DFT results

Compound	Symmetry	Case	experiment	Functional	Remark	Result
Mo2S8SnW	P-6m2	neutral V_S defect (site 3 of 4), 48-atom cell	-	HISS+SOC	-	computed largest energy gap near the Fermi level 0.354 eV; computed ε(lowest unoccupied) − ε(highest occupied) 0.354 eV
AgBa2IO6	R-3	-	-	DD-RSH-CAM	-	computed largest energy gap near the Fermi level 3.256 eV; computed ε(lowest unoccupied) − ε(highest occupied) 3.256 eV
AsITe	C2/m	-	-	HSE06+SOC	-	computed largest energy gap near the Fermi level 0.901 eV; computed ε(lowest unoccupied) − ε(highest occupied) 0.901 eV
Cd2HfO6Sn	R3	In_Sn defect, 1 in 4	-	r2SCAN meta-GGA	doubtful: the moment doesn't fit the electron count, so bands are partly filled on this k-mesh	computed largest energy gap near the Fermi level 2.566 eV; computed ε(lowest unoccupied) − ε(highest occupied) 0.000 eV
tin(II) telluride (SnTe)	Pnma	Ge_Sn defect, 1 in 16	undoped SnTe (NaCl type, Fm-3m): band gap 0.18 eV (300 K)	HSE06 hybrid DFT	-	computed largest energy gap near the Fermi level 0.524 eV; computed ε(lowest unoccupied) − ε(highest occupied) 0.524 eV
AuKMgSe2	P2/c	neutral V_Mg defect, 30-atom cell	-	RS-DDH	-	computed largest energy gap near the Fermi level 2.447 eV; computed ε(lowest unoccupied) − ε(highest occupied) 2.447 eV
Ba2BiNbO6	C2/m	Sb substituting for Bi, 1 in 4	Ba2BiNbO6 (double perovskite, R-3): band gap 2.8 eV (film, 300 K, UV-vis-NIR absorption)	r2SCAN meta-GGA	-	computed largest energy gap near the Fermi level 2.555 eV; computed ε(lowest unoccupied) − ε(highest occupied) 2.555 eV
ordered Sc0.875In0.125N	P4/mmm	Y_Sc defect (site 1 of 4), 3.57% Y	-	HSE06 hybrid DFT	-	computed largest energy gap near the Fermi level 1.066 eV; computed ε(lowest unoccupied) − ε(highest occupied) 1.066 eV
CdKNaS4Sn	I-4	Ga_Cd defect, 1 in 4	-	HSE06 hybrid DFT	-	computed largest energy gap near the Fermi level 2.863 eV; computed ε(lowest unoccupied) − ε(highest occupied) 0.000 eV
CaGeO3 wollastonite	P-1	Si substituting for Ge (site 2 of 3), 1 in 6	-	r2SCAN0	-	computed largest energy gap near the Fermi level 6.693 eV; computed ε(lowest unoccupied) − ε(highest occupied) 6.693 eV
Br3FrNi	P6_3/mmc	neutral V_Br defect, 30-atom cell	-	HSE06 hybrid DFT	-	computed largest energy gap near the Fermi level 1.954 eV; computed ε(lowest unoccupied) − ε(highest occupied) 0.829 eV; total spin moment m_s of the cell 11 μB; maximum site-projected spin moment 1.646 μB
Mg3Ni5O8	R-3m	Pt_Ni defect (site 1 of 3), 1 in 10	-	r2SCAN+rVV10	not the ground state	computed largest energy gap near the Fermi level 0.345 eV; computed ε(lowest unoccupied) − ε(highest occupied) 0.345 eV
chalcopyrite magnesium silicon arsenide	-	-	band gap 1.83 eV	PBE0-1/3	-	computed largest energy gap near the Fermi level 2.917 eV; computed ε(lowest unoccupied) − ε(highest occupied) 2.917 eV
PbSnSSe	Cm	-	-	HSE06 hybrid DFT	-	computed largest energy gap near the Fermi level 0.494 eV; computed ε(lowest unoccupied) − ε(highest occupied) 0.494 eV
ordered MoS0.5SeTe0.5	-	O_S defect in a sheet, 1 in 6	-	r2SCAN meta-GGA	-	computed largest energy gap near the Fermi level 1.404 eV; computed ε(lowest unoccupied) − ε(highest occupied) 1.404 eV
BiSeO3Cl	P212121	-	-	HSE06 hybrid DFT	-	computed largest energy gap near the Fermi level 4.870 eV; computed ε(lowest unoccupied) − ε(highest occupied) 4.870 eV